First-principles data

Within rVV10, AgNi₂AlO₄ (silver nickel aluminum oxide) in I4̄2m is found to have a highest spin moment of any atom of 1.511 μB.

VPtSi (vanadium platinum silicide) in Pnma was studied in HSE06 (remark: not the ground state), where its highest spin moment of any atom equals 1.330 μB.

PrGaSe₂ (praseodymium gallium selenide) in Pm was studied in PBEsol+SOC, where its highest spin moment of any atom equals 1.889 μB and its magnitude of the largest atomic orbital magnetic moment equals 1.677 μB.

Within HISS, Cd₄MnSe₂Te₃ in Imm2 (remark: not the ground state) is found to have a highest spin moment of any atom of 4.702 μB.

ZnCrP₂O₇ in P1 was studied in HISS, where its highest spin moment of any atom equals 3.341 μB.

Within HSE06, CeAgGe (cerium silver germanide) in P6₃mc is found to have a highest spin moment of any atom of 0.996 μB. Experiment gives it an ordered moment of 1.6 μB (for Ce, neutron powder diffraction).

Within HSE06, Sr₃CoO₆ (strontium cobalt oxide) in C2/m (at the lattice parameters of Ba₃CoO₆) is found to have a highest spin moment of any atom of 1.799 μB.

NiPtO₃ (nickel platinum oxide) in R3̄ was studied in LDA, where its highest spin moment of any atom equals 1.346 μB.

Within HSE06, intermetallic CrPb₂ in P6₄22 is found to have a highest spin moment of any atom of 4.231 μB.

Within SOGGA11, BaSr₂NiO₄ (barium strontium nickel oxide) in C2/c is found to have a highest spin moment of any atom of 1.282 μB.

Within rMS-RPBEl, CuSiO₃ in Pmma (+3% [010] uniaxial strain) (remark: not the ground state) is found to have a highest spin moment of any atom of 0.697 μB.

TiFeCoSi in F-43m was studied in HSE06 (remark: doubtful), where its highest spin moment of any atom equals 0.960 μB.

Cs₂SrMnBr₆ (cesium strontium manganese bromide) in Fm3̄m was studied in GGA-PBEsol, where its highest spin moment of any atom equals 4.458 μB, its ν_VRH equals 0.309, its aggregate compressional wave velocity V_P equals 3.025 km/s, its polycrystalline transverse sound velocity equals 1.590 km/s and its Debye temperature (elastic) equals 162.1 K.

Within PBEsol+SOC, MnZn₃Te₄ (manganese zinc telluride) in P4̄2m is found to have a highest spin moment of any atom of 4.190 μB and a magnitude of the largest atomic orbital magnetic moment of 0.033 μB.

Within optB88-vdW, MoVTe₄ (molybdenum vanadium telluride) in P6̄m2 (-4.5% [11̄00] uniaxial strain, lateral dimensions fixed) is found to have a highest spin moment of any atom of 0.885 μB.

ordered Ni₂Sn₀.₅Si₀.₅O₄ in F4̄3m (P = 8 GPa) was studied in r²SCAN, where its highest spin moment of any atom equals 1.662 μB.